Calculated properties

According to LDA, Ge4SSeTe2 (C2/m, No. 12) has a ΔE_f of -0.16 eV atom⁻¹.

At the PBEsol level, TiSiO4 (C2, No. 5) shows a hole conductivity effective mass (directional harmonic mean) of 2.023 mₑ, a polycrystalline shear modulus in the Voigt-Reuss-Hill approximation of 14.22 GPa, a Young's modulus (Voigt–Reuss–Hill average) of 31.05 GPa, a Poisson's ratio ν_H in the Hill approximation of 0.092 and a v_L (polycrystal) of 3.847 km/s.

According to optB88-vdW, Ge2Si3C3Sn2 (P3m1) (remark: doubtful: it includes the strain energy of another functional's geometry) has a ΔE_f of 0.38 eV atom⁻¹.

At the PBEsol level, Ta2LuLaO8 (C2, No. 5) (ε_biax = -3.6% in the (100) plane, all other strains zero) shows an electron effective mass m* of 1.51 mₑ.

When unstrained CuLuSrS3 (Cmcm) is measured, the volume is 21.15 Å³/atom (298 K, diffraction). At the PET-OMAD-S (machine-learned potential) level, CuLuSrS3 (Cmcm, No. 63) ((001) plane strained biaxially by -1.5%) shows a cell volume per atom of 20.0 Å3/atom.

According to PBEsol+D3, Ga4B2N3Sb3 (Cm, No. 8) has a DOS within ~0.4 eV of E_F of 0.262 states/eV per atom.

According to PBEsol, TiZrSr2O6 (Pmm2, No. 25) has a calculated E_gap of 2.52 eV.

At the PBE level, NiCoSe2 (P-3m1, No. 164) (ε_biax = +2% in the (0001) plane, all other strains zero) shows a calculated E_gap of 0.00 eV.